DFT results

DD-RSH-CAM run on triclinic YVS₄ (P1̄), at 3 GPa finished: theoretical min. direct gap = 2.554 eV
HISS run on YLuO3 (Pnma), +3% biaxial strain in the (001) plane finished: theoretical min. direct gap = 6.758 eV
hybrid DFT (HSE06) run on ScIn2N3 (P3m1), -1% biaxial strain in the (0001) plane finished: theoretical min. direct gap = 1.679 eV
hybrid DFT (HSE06) run on CsKLi2ZrSe4 (P2) finished: theoretical min. direct gap = 3.434 eV
hybrid DFT (HSE06) run on rhombohedral Pb₄CdSTe₄ (R3̄m) finished: theoretical min. direct gap = 1.089 eV
hybrid DFT (HSE06) run on rhombohedral InScO₃ (R32) finished: theoretical min. direct gap = 4.741 eV
hybrid DFT (HSE06) run on Ra2SrCaBr8 (C2/m), +1% uniaxial strain along [010] finished: theoretical min. direct gap = 5.311 eV, strain energy = 0.134 meV atom⁻¹, σ (uniaxial, tension positive) = 0.127 GPa
mBJ run on monoclinic SrPbMgO₂ICl (Cm) finished: theoretical min. direct gap = 3.995 eV
DFT (r2SCAN) run on monoclinic ordered Ga₀.₅Al₀.₅N (C2/m), on the lattice of ScAlN2 finished: theoretical min. direct gap = 2.287 eV
r²SCAN+rVV10 run on InSbS4 (P2/m), -1% uniaxial strain along [010] finished: theoretical min. direct gap = 1.031 eV
DFT (PBEsol) run on ZnCdSSe (Cm), +1% biaxial strain in the (001) plane, other dimensions held finished: theoretical min. direct gap = 0.978 eV [experimental value: Cd0.5Zn0.5S0.5Se0.5 (wurtzite, P63mc): band gap = 2.45 eV (film, 300 K, optical transmission)]
BEEF-vdW run on YIn2Ga2N5 (Imm2), on the lattice of ScIn2Ga2N5 finished: theoretical min. direct gap = 0.785 eV
r²SCANh run on wolframite-type MgWO₄, -2% biaxial strain in the (001) plane finished: theoretical min. direct gap = 4.847 eV [experimental value: unstrained MgWO4 (wolframite, monoclinic, P2/c): band gap = 4.06 eV]
hybrid DFT (HSE06) run on orthorhombic Al₃GaC₂O₂ (Fmm2), +1.6% uniaxial strain along [010], other dimensions held finished: theoretical min. direct gap = 2.250 eV, strain energy = 2.624 meV atom⁻¹, σ (uniaxial, tension positive) = 4.538 GPa
hybrid DFT (HSE06) run on SrSiO3 (Pm-3m), at 5 GPa finished: theoretical min. direct gap = 5.787 eV
GW (G0W0 from r²SCAN) run on AgInTe2 (I-42m) finished: theoretical min. direct gap = 1.895 eV [experimental value: AgInTe2 (I-42d): smallest direct gap = 1.12 eV (300 K, absorption)]
hybrid DFT (HSE06) run on monoclinic Li₂AlIrO₄ (P2/m), +2% biaxial strain in the (100) plane, other dimensions held finished: theoretical min. direct gap = 3.595 eV
hybrid DFT (HSE06) run on zincblende InSb (F4̄3m), -1.2% uniaxial strain along [001] finished: theoretical min. direct gap = 0.262 eV [experimental value: unstrained InSb (F-43m): band gap = 0.17 eV (298 K, direct)]
HSE12 run on Cd3Hg2Se5 (I-4m2), +1% uniaxial strain along [100] finished: theoretical min. direct gap = 0.979 eV, strain energy = 0.427 meV atom⁻¹, σ (uniaxial, tension positive) = 0.474 GPa
evGW@r²SCAN run on GaN (P42/mnm), at 8 GPa finished: theoretical min. direct gap = 3.827 eV [experimental value: GaN (wurtzite, P63mc) at ambient pressure: band gap = 3.44 eV (300 K)]
hybrid DFT (HSE06) run on Ga3AlP4 (P-4m2) finished: theoretical min. direct gap = 2.316 eV
hybrid DFT (HSE06) run on orthorhombic Cs₂TlCl₃ (Immm) finished: theoretical min. direct gap = 5.127 eV, G_H = 6.52 GPa, VRH Young's modulus = 16.99 GPa, ν_VRH = 0.303, aggregate compressional wave velocity V_P = 2.418 km s⁻¹, polycrystalline transverse sound velocity = 1.285 km s⁻¹
SCAN+rVV10 run on monoclinic LaBrI₂ (P2₁/m) finished: theoretical min. direct gap = 2.807 eV
MS0 run on rhombohedral Rh₄Bi₄Se₃S (R3) finished: theoretical min. direct gap = 0.894 eV
DFT (PBEsol) run on tetragonal RbNaMg₂As₂ (P4mm), on the lattice of KNaMg2As2 finished: theoretical min. direct gap = 0.997 eV
DFT (r2SCAN) run on orthorhombic BaHgSe₂ (Amm2), +1% uniaxial strain along [100] finished: theoretical min. direct gap = 1.607 eV [experimental value: unstrained BaHgSe2 (Pmc21): band gap = 1.56 eV (optical diffuse reflectance spectroscopy)]
hybrid DFT (HSE06) run on tetragonal CaFe₂S₄ (I4/m) finished: theoretical min. direct gap = 2.753 eV, maximum spin magnetic moment on a single atom = 3.759 μB
hybrid DFT (HSE06) run on moganite (SiO₂), -1.5% biaxial strain in the (100) plane finished: theoretical min. direct gap = 7.924 eV, strain energy = 0.921 meV atom⁻¹, ⟨σ_∥⟩ (tension positive) = -0.711 GPa [experimental value: unstrained SiO2 (P42/mnm): optical gap = 8.75 eV (single crystal, 290 K, optical absorption threshold)]
TPSSh run on MgCdSSe (P3m1), at 4 GPa finished: theoretical min. direct gap = 2.381 eV
TASK run on wurtzite CdTe finished: theoretical min. direct gap = 1.961 eV [experimental value: CdTe (P63mc): band gap = 1.47 eV (film, UV-Vis absorption)]
HSEsol run on hexagonal Ga2S3 (P61) finished: theoretical min. direct gap = 2.845 eV [experimental value: Ga2S3 (Cc): band gap = 3.2 eV]
DSH run on monoclinic Al₂S₂IBr (Cm), +2.4% shear strain between [010] and [100] finished: theoretical min. direct gap = 4.036 eV